* beta-N4Si3 (No. 176), -1.6% (0001) biaxial strain: PBE+D3 calculated Eg 3.9 eV [lab value: unstrained N4Si3 (c (cubic), Fd-3m): band gap 4.8 eV]
* Bi2Ni3Sn2 (No. 12), -1.5% (001) biaxial strain: PBEsol cell length a 12.23 Å, unit cell dimension b 4.024 Å, lattice parameter c 5.513 Å, ρ_calc 10.57 g/cm^3, mean nearest-neighbour (NN) spacing 2.605 Å, shortest Sn nearest-neighbour distance 2.623 Å
* CuH2NaS2 (No. 5): PBEsol hole effective mass (harmonic mean over directions) 1.661 m_e
* Ga2AlP2Sb (P3m1): PET-MAD-S 1.6 (machine-learned potential) compression modulus 67 GPa
* zinc-blende AlP (No. 216): PBEsol calculated minimum vertical band gap 3.116 eV [lab value: smallest direct gap 3.62 eV (zincblende, 298 K)]
* cubic O3W, ε_[111] = -1.5%, uniaxial: PET-MAD-S 1.6 (machine-learned potential) volume 14 Å³/atom [lab value: unstrained O3W (P21/c): volume 13.22 Å³/atom (diffraction)]
* AlH4Li (No. 88), uniaxial ε_[001] = +2%, ε⊥ = 0: PBE calculated Eg 4.0 eV
* ordered MoSe1.5Te0.5 (No. 156), ε_[11-20] = -1.2%, uniaxial: HSE06 calculated minimum vertical band gap 1.589 eV [lab value: MoSe1.5Te0.5 (alloy, P63/mmc): optical gap 1.42 eV (1 layer, photoluminescence peak)]